Simulation summary

Cs2KRuH6 [Fm-3m] by HSE (remark: doubtful: the run may have ended in a false, metastable or unconverged electronic or spin state; without LO-TO splitting) -> top zone-centre optical mode 2073 cm⁻¹
MoC [Cmcm], on the lattice of MoB by PET-MAD-S 1.6 (machine-learned potential) (remark: without LO-TO splitting) -> top zone-centre optical mode 581 cm⁻¹
Sc3TiSn2N2 [P3m1] by GGA-PBEsol (remark: without LO-TO splitting) -> top zone-centre optical mode 519 cm⁻¹
Sn3TeSe8 [R-3m] by rVV10 (remark: without LO-TO splitting) -> top zone-centre optical mode 222 cm⁻¹
MgTiIrZn [F-43m] by PET-OMAD-S (machine-learned potential) (remark: without LO-TO splitting) -> top zone-centre optical mode 318 cm⁻¹
Zr3S2Se3Te [P3m1] by rVV10 (remark: without LO-TO splitting) -> top zone-centre optical mode 295 cm⁻¹
Cd3ZnSTe3 [P3m1] by PET-OMat-S+D3(BJ) (machine-learned potential) (remark: without LO-TO splitting) -> top zone-centre optical mode 269 cm⁻¹
MgPtAgIn [F-43m] by HSE (remark: without LO-TO splitting) -> top zone-centre optical mode 233 cm⁻¹
Ca2RhNiZn [Imm2] by GGA-PBEsol (remark: without LO-TO splitting) -> top zone-centre optical mode 222 cm⁻¹
VIr2Zn [P4/mmm], +2% biaxial strain in the (001) plane by GGA-PBEsol (remark: without LO-TO splitting) -> top zone-centre optical mode 295 cm⁻¹
Mg4HgZnO6 [P-3m1] by SevenNet-0+D3(BJ) (machine-learned potential) (remark: without LO-TO splitting) -> top zone-centre optical mode 607 cm⁻¹
CdTe, -2% biaxial strain in the (110) plane by r²SCAN (remark: without LO-TO splitting) -> top zone-centre optical mode 142 cm⁻¹; vs lab value: unstrained CdTe (F-43m): highest zone-centre phonon = 141 cm⁻¹ (Raman scattering)
Ca3In2Ge [Cmmm] by GGA-PBEsol (remark: without LO-TO splitting) -> top zone-centre optical mode 200 cm⁻¹
MnZnGa [P4/nmm] by r²SCAN (remark: without LO-TO splitting) -> top zone-centre optical mode 251 cm⁻¹
L12-ordered Au3Cu by r²SCAN (remark: without LO-TO splitting) -> top zone-centre optical mode 156 cm⁻¹
cubic pyrochlore Ca2Ta2O7, at 5 GPa by GAM (remark: without LO-TO splitting) -> top zone-centre optical mode 883 cm⁻¹
L10 CoPt [P4/mmm] by AM05 (remark: without LO-TO splitting) -> top zone-centre optical mode 240 cm⁻¹
Cs2PbCl2At2 [I4/mmm], at 3 GPa by r²SCAN (remark: without LO-TO splitting) -> top zone-centre optical mode 187 cm⁻¹
ThSi2-type YSi2 [I41/amd], +1.5% uniaxial strain along [100] by PET-OMat-S (machine-learned potential) (remark: without LO-TO splitting) -> top zone-centre optical mode 395 cm⁻¹
Zr2InN [P63/mmc], +0.75% uniaxial strain along [0001] by r²SCAN (remark: without LO-TO splitting) -> top zone-centre optical mode 505 cm⁻¹
half-Heusler TiIrSb [F-43m] by WC (remark: without LO-TO splitting) -> top zone-centre optical mode 226 cm⁻¹
La2CdSi [Fm-3m] by GGA-PBEsol (remark: without LO-TO splitting) -> top zone-centre optical mode 187 cm⁻¹
Cd2Zn3STe4 [R3m] by PET-MAD-S 1.6 (machine-learned potential) (remark: without LO-TO splitting) -> top zone-centre optical mode 304 cm⁻¹
ScCuSe2 [C2/m] by GGA-PBEsol (remark: without LO-TO splitting) -> top zone-centre optical mode 267 cm⁻¹
W2IrRu [Cmmm] by GGA-PBEsol (remark: without LO-TO splitting) -> top zone-centre optical mode 211 cm⁻¹
Cs2Pb2O3 [R-3m] by MACE-MPA-0 (machine-learned potential) (remark: without LO-TO splitting) -> top zone-centre optical mode 590 cm⁻¹
zinc-blende BeSe [F-43m], -2.4% biaxial strain in the (111) plane by GGA-PBEsol (remark: without LO-TO splitting) -> top zone-centre optical mode 546 cm⁻¹; vs lab value: BeSe (F-43m): highest zone-centre phonon = 501 cm⁻¹ (film, Raman scattering)
CuAlSiSe4 [I-4] by PET-OMat-S (machine-learned potential) (remark: without LO-TO splitting) -> top zone-centre optical mode 401 cm⁻¹
Pt2CuAl [I4/mmm] by r²SCAN (remark: without LO-TO splitting) -> top zone-centre optical mode 283 cm⁻¹
La2IrTe [R-3m] by r²SCAN (remark: without LO-TO splitting) -> top zone-centre optical mode 151 cm⁻¹
ZrPd3Au2 [Cmmm], +2% biaxial strain in the (001) plane by HSE (remark: without LO-TO splitting) -> top zone-centre optical mode 188 cm⁻¹
γ-TiAl [P4/mmm], -3% uniaxial strain along [001], other dimensions held by PET-MAD-S 1.6 (machine-learned potential) (remark: without LO-TO splitting) -> top zone-centre optical mode 353 cm⁻¹